Q: What does PET-OMat-S+D3(BJ) (machine-learned potential) give for O₃Sc₂ (space group P6/mmm)?
A: The atomic volume is 14.8 Å³ per atom.
Measurements on O3Sc2 (Ia-3) find a volume of 11.89 Å³/atom (296 K, diffraction).

Q: What does PBE+D3(BJ) give for SbNbH8 (space group Cmmm)?
A: The atomic volume is 9.2 Å³ per atom.

Task: estimate the PET-MAD-S 1.6 (machine-learned potential) result for B2 AlRu (-0.8% [001] uniaxial strain).
Answer: atomic volume 13.2 Å³ per atom
Experimentally, unstrained AlRu (Pm-3m) has a volume of 13.39 Å³/atom (diffraction).

Task: estimate the SevenNet-0 (machine-learned potential) result for Co₃Fe₂Ni (space group Cm) (+1.5% isotropic strain within the (100) plane).
Answer: atomic volume 11.1 Å³ per atom

Q: What does DFT-PBEsol give for Ti2CSi (space group Pmm2) (+2.4% biaxial strain in the (001) plane)?
A: The largest Ti–ligand distance in the first coordination shell is 2.236 Å and the strain along the (001) plane normal is -1.601 %.

Q: What does MACE-MPA-0 (machine-learned potential) give for AlBGaSb₃ (space group Cm) (remark: doubtful: it includes the strain energy of another functional's geometry)?
A: The formation enthalpy is 0.23 eV atom⁻¹.

Task: estimate the PBE+D3(BJ) result for WSSe (space group P-6m2).
Answer: hole effective mass mh* harmonically averaged over directions 0.706 mₑ

Q: What does PET-OMat-S (machine-learned potential) give for Ge₂Pb₃S₅ (space group R3̄m)?
A: The formation enthalpy is -0.39 eV atom⁻¹.

Task: estimate the GFN1-xTB (tight binding) result for Al₃AsP₂ (space group Imm2).
Answer: modulus of rigidity (Hill average) 35.40 GPa, VRH Young's modulus 90.78 GPa, ν (Hill average) 0.282, empirically estimated Vickers hardness 5.346 GPa, speed of sound (longitudinal, polycrystalline) 6.439 km/s and aggregate shear-wave velocity VS 3.547 km/s

Task: estimate the DFT-PBEsol result for Li2CoMn3O8 (space group R3m) (+0.5% biaxial strain in the (0001) plane).
Answer: unit cell dimension a 5.720 Å, c 14.04 Å, ρ 4.579 g/cc, mean distance to the closest neighbouring atom 1.888 Å, minimum first-shell distance around Co 1.879 Å and largest Co–ligand distance in the first coordination shell 1.947 Å

Task: estimate the DFT (LDA) result for AsBrNa₄ (space group I4/mmm) (-3% isotropic strain within the (001) plane).
Answer: strain energy 7.756 meV/atom and avg. in-plane stress (+ = tension) -1.606 GPa

Task: estimate the DFT (LDA) result for zinc-blende AlP (space group F-43m).
Answer: formation enthalpy -0.60 eV atom⁻¹
Measurements on AlP (F-43m) find a formation enthalpy of -166.5 kJ/mol (single crystal, 298 K).

Task: estimate the DFT-PBE result for CoNi₃Si₄Zr₄ (space group Pm).
Answer: calculated E_gap 0.00 eV

Q: What does DFT-PBE give for N₂OSiZr (space group Cc)?
A: The ⟨d⟩ from the Zr site to its 4 NNs is 2.085 Å.

Task: estimate the DFT-r2SCAN result for VWSi4 (space group Cmmm).
Answer: largest V–ligand distance in the first coordination shell 2.596 Å

Q: What does DFT-PBEsol give for NbO₅Ta (space group Pmn2₁)?
A: The hole effective mass mh* harmonically averaged over directions is 2.280 mₑ.